Simulation summary

| crystal | space group | case | method | remark | result | experiment |
|---|---|---|---|---|---|---|
| Sb2S2Se | R3m | - | DFT-LDA | - | mean atomic volume 23.4 Å³/atom | - |
| hexagonal BaNbAs2 | #194 | - | HSE | - | computed electronic band gap 0.00 eV | - |
| NaTi2O4 | Imm2 | - | LAK | doubtful: it includes the strain energy of another functional's geometry | enthalpy of formation -2.98 eV per atom | - |
| chalcopyrite AgInSe2 | #122 | uniaxial strain ∥ [001]: +1.6% | GW (G0W0@HSE06) | - | computed electronic band gap 0.99 eV | unstrained AgInSe2 (I-42d): band gap = 1.18 eV |
| tetragonal Rb2FeF5 | #123 | - | GGA-PBEsol | doubtful: the result may have an error that comes from the set-up or the analysis | maximum local spin moment 3.826 μ_B | Rb2FeF5 (Pnma): ordered moment = 3.4 μB (for Fe, extrapolated to low temperature, non-collinear, neutron diffraction) |
| monoclinic TiRh2Al5 | #10 | - | MACE-MPA-0 (machine-learned potential) | - | enthalpy of formation -0.54 eV per atom | - |
| tetragonal CrN | #139 | (110)-plane biaxial strain: +2% | r²SCAN | - | magnetic moment 0.00 Bohr magnetons per atom | - |
| orthorhombic Mg2CdSnSe4 | #25 | - | r²SCAN | - | unit-cell parameter a 3.989 angstrom; lattice constant b 5.711 angstrom; c-axis lattice parameter 8.062 angstrom; calculated density 5.386 g/cm3; average distance from each atom to its closest neighbor 2.769 angstrom | - |
| tetragonal Cu2HgPbS4 | #121 | - | r²SCAN | - | mean atomic volume 22.2 Å³/atom | - |
| triclinic Cs4AuI2Cl | #2 | - | PBEsol+D3 | doubtful: it includes the strain energy of another functional's geometry | enthalpy of formation -1.55 eV per atom | - |
| orthorhombic Ca3Cu2O5 | #71 | - | TM | doubtful: it includes the strain energy of another functional's geometry | enthalpy of formation -2.10 eV per atom | - |
| Zr2PtRu3Si4 | P-4m2 | - | GGA-PBEsol | without LO-TO splitting | highest Γ-point phonon frequency 498 cm^-1 | - |
| rhombohedral Gd2C | #166 | uniaxial strain ∥ [0001]: -3% | MACE-MPA-0 (machine-learned potential) | - | E_strain 3.935 meV/atom; uniaxial stress σ (positive in tension) -1.908 GPa | - |
| Ni3In2Se2 shandite | - | - | GGA-PBEsol | - | spectral reflectance at 589 nm 46.04 %; refractive index at 589 nm 3.077; optical constant k at λ = 589 nm 2.487; refractive index at 193 nm 1.271; optical constant k at λ = 193 nm 2.295 | - |
| orthorhombic Th4N2Sb2SO | #21 | - | LAK | - | m_e* 0.45 m₀ | - |
| trigonal TiSi3TaC5 | #156 | - | PBEsol+SOC | - | near-Fermi-level density of states (DOS, window half-width ≈ 0.2 eV) 0.294 states/eV per atom | - |
| orthorhombic TeS2 | #19 | - | rev-vdW-DF2 | - | polycrystalline shear modulus in the Voigt-Reuss-Hill approximation 10.38 GPa; Hill Young's modulus E_H 25.78 GPa; polycrystalline Poisson's ratio ν (Hill average) 0.242 | - |
| rhombohedral Bi2In2Se3Te3 | #160 | - | mBEEF | - | computed electronic band gap 0.56 eV | - |
| zircon-type HfSiO4 | - | uniaxial strain ∥ [001]: +1% | HSE | - | unit-cell parameter a 6.540 angstrom; c-axis lattice parameter 6.006 angstrom; calculated density 6.996 g/cm3; average distance from each atom to its closest neighbor 1.704 angstrom; longest Hf bond length in the first coordination shell 2.266 angstrom; mean transverse strain ε_trans -0.299 % | unstrained HfSiO4 (hafnon, I41/amd): density = 6.976 g/cm³ (X-ray); unstrained HfSiO4 (zircon type (hafnon), I41/amd): a = 6.573 Å (synthetic) |
| CdPtF6 | P-31c | - | HSE | doubtful | hole effective mass (harmonic mean over directions) 5.963 m₀ | - |
| orthorhombic WSe2F2 | #63 | - | r2SCAN+rVV10 | doubtful: two programs disagree under rev-vdW-DF2 | mean atomic volume 22.7 Å³/atom | - |
| orthorhombic Ag2CuAl5 | #65 | (010)-plane biaxial strain: -2.25% | r²SCAN | - | longest Al bond length in the first coordination shell 2.878 angstrom; out-of-plane strain normal to (010) 1.571 % | - |
| chalcopyrite-type ZnSnP2 | - | +3% equibiaxial strain in (110), other strain components zero | PBE0 | - | computed smallest direct gap 1.835 eV | unstrained ZnSnP2 (chalcopyrite, I-42d): band gap = 1.45 eV |
| CuZn5O6 | P3m1 | - | r²SCAN | - | unit-cell parameter a 3.222 angstrom; c-axis lattice parameter 15.78 angstrom; calculated density 5.695 g/cm3; average distance from each atom to its closest neighbor 1.968 angstrom | - |
| tetragonal PdIn5 | #123 | uniaxial strain ∥ [110]: -1.5% | HSE | - | mean atomic volume 25.2 Å³/atom | - |
| cubic MnPtNiIn | #216 | P = 4 GPa | WC | - | near-Fermi-level density of states (DOS, window half-width ≈ 0.2 eV) 0.588 states/eV per atom; Fermi-surface average of v_F 5.294 10⁵ m/s; spin polarization near the Fermi level -28.11 %; maximum local spin moment 3.586 μ_B | - |
| monoclinic TiCrPd4 | #12 | - | MACE-MPA-0 (machine-learned potential) | not the ground state | K_0 146 GPa | - |
| cubic TaCo2 | #227 | - | GGA-PBEsol | - | mean atomic volume 12.2 Å³/atom | volume = 12.59 Å³/atom (diffraction) |
| monoclinic In2Cu2Hf2Se5S | #6 | ε = +3% along [100], all other strain components zero | r²SCAN | - | average distance from each atom to its closest neighbor 2.615 angstrom; shortest bond length from Cu to its first coordination sphere 2.287 angstrom; longest Cu bond length in the first coordination shell 2.673 angstrom | - |
| rhombohedral Ca3Sn2GeF18 | #155 | - | GGA-PBEsol | - | enthalpy of formation -3.06 eV per atom | - |
| tetragonal Ba2GaNbO6 | #123 | - | HSE | without LO-TO splitting | highest Γ-point phonon frequency 707 cm^-1 | - |
| fluorite-type AmO2 | - | (001)-plane biaxial strain: +2.25% | LDA+U | doubtful; without LO-TO splitting | highest Γ-point phonon frequency 469 cm^-1 | - |